Calculated properties

## fluorite-type mercury difluoride
HSE06 hybrid DFT results
calculated E_gap: 2.90 eV

## CoNi (Pmma), (001) surface
r2SCAN meta-GGA results
surface formation energy: 2.39 J/m²

## KTaO3 (Pm-3m), temperature: 300, grain: 20
Boltzmann equation in PBEsol results
mean κL at 300 K (BTE, PBEsol): 11.66 W/mK
smallest principal value of the PBEsol BTE lattice thermal conductivity tensor at 300 K: 11.66 W/mK
PBEsol-BTE phonon thermal conductivity anisotropy factor (maximum/minimum) at T = 300 K: 1.00
mean relative phonon linewidth at 300 K (BTE, PBEsol): 2.16 %
relative contribution of phonon coherences to the lattice thermal conductivity at 300 K (BTE, PBEsol): 5.61 %
average lattice thermal conductivity for a grain size of 20 nm at 300 K (BTE, PBEsol): 7.98 W/mK
observed: thermal conductivity = 13.4 W/(m K) (300 K, 3-omega)

## Hf(TeO₃)₂ (Pa3̄)
r2SCAN+rVV10 results
D_calc: 5.26 g cm⁻³
formation energy with respect to competing phases: 65 meV per atom
cohesive energy (E_coh): 5.19 eV per atom

## NaLaSn3Te5 (R3m)
HSE06+D3 results
formation energy per atom: -0.80 eV per atom

## W₃MoS₈ (P6̄m2)
r2SCAN+rVV10 results
magnetization M: 0.00 μ_B/atom

## LiY₂O₃ (Immm)
r2SCAN meta-GGA results
formation energy per atom: -3.12 eV per atom

## MgAu₄Cd₃ (Im3̄m), start: r²SCAN
G0W0 from r2SCAN results
inelastic lifetime τ of 2 eV electrons in the G0W0 approximation: 16.6 fs
mean free path for inelastic scattering of 2 eV electrons at the G0W0 level: 21.8 nm
hot-hole lifetime at 2 eV (G0W0): 14.5 fs
hot-hole inelastic mean free path λh at 2 eV from one-shot GW: 16.7 nm
mean free path for inelastic scattering of 5 eV electrons at the G0W0 level: 4.5 nm

## Tl₂Si₂O₅ (Fm3̄m)
HSE06 hybrid DFT results
calculated minimum vertical gap between the valence and conduction bands: 3.92 eV
calculated Eg^SOC: 3.82 eV

## CrB₄O₆N (P6₃mc)
r2SCAN+U results
D_calc: 3.61 g cm⁻³
formation energy with respect to competing phases: 9 meV per atom

## BiMgSe₂ (R3̄m)
r2SCAN+rVV10, from the Fermi surface results
⟨ħω_p⟩: 4.60 eV

## Li₃Pd₂CuH₉ (R3̄m)
r2SCAN meta-GGA results
D_calc: 3.76 g cm⁻³
formation energy with respect to competing phases: 126 meV per atom
cohesive energy (E_coh): 2.67 eV per atom
density of states at the Fermi level: 0.12 per eV per atom